TaNb6WC4 in P3m1, trigonal, at p = 4 GPa
functional: PET-OMat-S (machine-learned potential)
mean atomic volume: 13.8 Å3/atom

Cd3HgSSe3 in P3m1, trigonal
functional: DFT-HSE06
calculated minimum direct band gap: 1.134 eV

WTi2S2Se4 in P3m1, trigonal, (0001) biaxial strain, ε∥ = -3%, ε⊥ = 0
functional: PET-OMat-S+D3(BJ) (machine-learned potential)
total energy per atom referenced to zero strain: 24.57 meV atom⁻¹
average in-plane stress (σxx + σyy)/2 (tensile > 0): -6.617 GPa

mercury telluride in P6_3/mmc, hexagonal, at p = 1 GPa
functional: HISS
remark: doubtful: it relaxed to a cell whose proportions differ from the given one's by over 8%
mean atomic volume: 34.4 Å3/atom
experiment: HgTe (F-43m) at ambient pressure: volume 34.01 Å³/atom (diffraction)

barium dititanate in C2/m, monoclinic
functional: DFT-r2SCAN
conduction-band effective mass: 0.91 m_e

Cd2Al2S4Se in P-3m1
functional: PET-OMat-S+D3(BJ) (machine-learned potential)
mean atomic volume: 21.6 Å3/atom

Mo4ReS9Te in Cm
functional: HSE06+D3(BJ)
remark: doubtful: the cells may be in different spin or electronic states, so their differences needn't come from the stated change
magnetic moment per atom: 0.06 Bohr magnetons per atom

Nb3InN in Cmcm, orthorhombic
functional: DFT-r2SCAN
N(E) within ~0.2 eV of EF: 0.656 states/eV per atom
G_VRH: 48.81 GPa
modulus of elasticity (Hill average): 133.8 GPa
Poisson's ratio (Hill): 0.371
vL (polycrystal): 5.308 km/s
transverse wave speed cT in a polycrystalline solid: 2.404 km/s

Cu3AsS4 in P-43m, -1% biaxial strain in the (111) plane
functional: PET-MAD-S 1.6 (machine-learned potential)
total energy per atom referenced to zero strain: 1.571 meV atom⁻¹
average in-plane stress (σxx + σyy)/2 (tensile > 0): -1.464 GPa

C10H6S2 in P-1, at 0.5 GPa
functional: r²SCAN+D3(BJ)
remark: doubtful
direction-averaged hole mass mh (harmonic mean): 2.841 m_e

α-Sr2CrO4 in I4/mmm, tetragonal, uud state
functional: DFT-PBEsol
calculated Eg: 0.00 eV
experiment: Sr2CrO4 (I4/mmm): band gap 0.3 eV (film, in-plane optical conductivity)

Ge2Bi2Te5 in P1, triclinic, P1-ordered, unlike-pair fraction 44%
functional: DFT (LDA)
remark: doubtful: it includes the strain energy of another functional's geometry
formation enthalpy: -0.09 eV per atom
experiment: Ge2Bi2Te5 (P-3m1): formation enthalpy -210 kJ/mol, or -0.2418 eV/atom (powder, 298 K, EMF of concentration cells)

RbAg2AuSe2 in C2/m, monoclinic
functional: evGW0@r²SCAN
calculated Eg: 2.74 eV

ZnRhF6 in R-3, rhombohedral
functional: DFT-PBEsol
ρ: 4.763 g/cm³
average nearest-neighbor distance: 1.933 Å
a-axis lattice constant: 5.005 Å
cell length c: 13.61 Å
avg. NN distance at the Zn site (6 neighbors): 2.016 Å

LiNbO3-type lithium tantalate
functional: DFT-PBEsol
remark: doubtful
conduction-band effective mass: 0.94 m_e

NpTe in Pm-3m
functional: PBEsol+SOC
magnetic moment per atom: 2.16 Bohr magnetons per atom

CsPbInCl6 in P312, trigonal
functional: MACE-MPA-0 (machine-learned potential)
G_VRH: 3.89 GPa
modulus of elasticity (Hill average): 10.26 GPa
stiffness matrix element C11: 20.55 GPa
stiffness matrix element C12: 12.77 GPa
stiffness matrix element C13: 5.41 GPa
stiffness matrix element C33: 9.04 GPa

Sr4PBiO in I4mm, tetragonal
functional: DFT-HSE06
calculated minimum direct band gap: 1.741 eV

Gd2S3-type yttria, under biaxial strain of +1.6% in the (001) plane
functional: DFT-r2SCAN
total energy per atom referenced to zero strain: 5.815 meV atom⁻¹
average in-plane stress (σxx + σyy)/2 (tensile > 0): 4.537 GPa

IrPt5 in C2/m, at 12 GPa
functional: DFT-r2SCAN
longest Pt bond length in the first coordination shell: 2.785 Å
change in cell volume: -3.716 %

MnLi4Au in Cmmm, orthorhombic
functional: DFT-HSE06
remark: not the ground state
calculated Eg: 0.00 eV

Sr2ZrSnO6 in Pmm2
functional: DFT-r2SCAN
remark: doubtful
conduction-band effective mass: 0.33 m_e

Ba4Hf3SnO12 in P4/mmm, tetragonal
functional: DFT-r2SCAN
mean atomic volume: 14.4 Å3/atom

MnGeO2 in Cmc21, -1% biaxial strain in the (010) plane
functional: r²SCAN+rVV10
magnetic moment per atom: 0.00 Bohr magnetons per atom